{"compound": "tungsten hemicarbide (W2C)", "space_group": "Pbcn, no. 60", "system": "(121) facet", "method": "DFT (PBEsol)", "E_vac − E_F [eV]": 4.87, "experiment": "W2C (phase not stated): work function = 4.58 eV (Richardson constant 190 A/cm2K2)"}
{"compound": "Hf5BN4", "space_group": "I4/m, no. 87", "system": "dilute W impurity", "method": "r2SCAN meta-GGA", "enthalpy of solution of W [eV]": 2.69, "enthalpy of dissolution per W atom at saturation [eV]": 2.71, "volume change per W solute atom [Å3]": -4.3}
{"compound": "Bi2O6S", "space_group": "C2/c, no. 15", "system": "Mn incorporated on the Bi sublattice (MnBi)", "method": "r²SCAN, against HSE06's band edges", "donor depth below E_c [eV]": 3.22, "energy of the defect's acceptor level (E_VBM = 0) [eV]": 1.81, "depth of the defect's deepest level from the nearer band edge [eV]": 1.81}
{"compound": "Ti2Ca5N6", "space_group": "C2/c, no. 15", "method": "r2SCAN meta-GGA", "ρ_calc [g/cm3]": 3.04, "formation energy with respect to competing phases [meV per atom]": 71, "cohesive energy per atom [eV/atom]": 5.10}
{"compound": "MgNa2GeO4", "space_group": "Pc, no. 7", "system": "neutral O vacancy (VO)", "method": "r2SCAN meta-GGA", "net magnetic moment of the vacancy supercell relative to the pristine supercell [μ_B]": 0.00}
{"compound": "Al2(CN2)3", "space_group": "R-3c", "method": "r²SCAN+rVV10", "magnetic moment [μ_B/atom]": 0.00}
{"compound": "InTi2C", "space_group": "P6_3/mmc, no. 194", "method": "r²SCAN+rVV10", "bulk elastic modulus [GPa]": 142, "experiment": "bulk modulus = 148 GPa (MAX phase)"}
{"compound": "Cu2Ni7", "space_group": "P-3m1, no. 164", "method": "r2SCAN meta-GGA", "remark": "the magnetic order is undecided", "magnetic moment [μ_B/atom]": 0.54}
{"compound": "Ga3CuP2Se2", "space_group": "P-4m2, no. 115", "method": "r2SCAN meta-GGA", "bulk elastic modulus [GPa]": 78}
{"compound": "Sc16Ge15O56C", "space_group": "R-3m, no. 166", "method": "HSE06 hybrid DFT", "computed SOC-corrected band gap [eV]": 4.96}
{"compound": "CuCa", "space_group": "Pnma, no. 62", "method": "r²SCAN+rVV10", "volume per atom [Å³ per atom]": 23.2}
{"compound": "Ga5Ti2Zr", "space_group": "I4/mmm, no. 139", "method": "r2SCAN meta-GGA", "volume per atom [Å³ per atom]": 16.2}
{"compound": "dizinc titanate (Zn2TiO4)", "space_group": "P4_322, no. 95", "method": "r²SCAN+rVV10", "donor level depth E_C − E_D (hydrogenic model) [meV]": 103.9, "effective Bohr radius of a hydrogenic donor [Å]": 3.4, "static dielectric constant for point-charge screening": 21.3}
{"compound": "MnNi6O8", "space_group": "Cmmm, no. 65", "method": "r²SCAN+U", "ρ_calc [g/cm3]": 6.14, "formation energy with respect to competing phases [meV per atom]": 34}
{"compound": "Al31NbSb8As24", "space_group": "R3m, no. 160", "method": "r²SCAN+rVV10", "bulk elastic modulus [GPa]": 71}
{"compound": "strontium yttrate (SrY2O4)", "space_group": "Pnma, no. 62", "method": "the study of doping limits (r²SCAN, against HSE06's band edges)", "n-type doping limit below the conduction band minimum [eV]": 0.34, "Fermi-level limit for hole doping, measured upward from the top of the valence band [eV]": 0.78}
{"compound": "CsFe4As2", "space_group": "R-3m", "method": "r2SCAN meta-GGA", "volume per atom [Å³ per atom]": 19.7}
{"compound": "Al3Ag2Pr", "space_group": "P6/mmm, no. 191", "method": "r2SCAN meta-GGA", "ρ_calc [g/cm3]": 6.23, "formation energy with respect to competing phases [meV per atom]": -12, "density of states at the Fermi level [per eV per atom]": 0.26}
{"compound": "AlGaN2", "space_group": "Pna2_1, no. 33", "system": "neutral Al vacancy (VAl), Al-rich", "method": "r2SCAN meta-GGA", "ΔE_f [eV]": 9.50}
{"compound": "TaSiAs", "space_group": "P4/nmm, no. 129", "method": "r²SCAN+rVV10", "formation enthalpy [eV/atom]": -0.57}
{"compound": "AgC6F5", "space_group": "Cmcm", "system": "(311) surface", "method": "r²SCAN+rVV10", "remark": "may be polar", "surface energy γ [J/m2]": 0.31}
{"compound": "Pd4Ni3", "space_group": "C2/m, no. 12", "system": "(001) facet", "method": "r2SCAN meta-GGA", "E_vac − E_F [eV]": 4.70}
{"compound": "Mg3CaO4", "space_group": "Cmmm, no. 65", "system": "(201) facet", "method": "r2SCAN meta-GGA", "surface energy γ [J/m2]": 0.84}
{"compound": "YCo3", "space_group": "Cmcm", "method": "r2SCAN meta-GGA", "maximum atomic magnetic moment μ_max [μ_B]": 1.87, "spontaneous magnetization [T]": 0.83, "absolute value of the spin polarization at E_F [%]": 36, "experiment": "YCo3 (R-3m): ordered moment = 0.55 μB (single crystal, for Co, polarised neutron diffraction); YCo3 (phase not stated): saturation moment per atom = 0.38 μB (4.2 K, crystalline compound)"}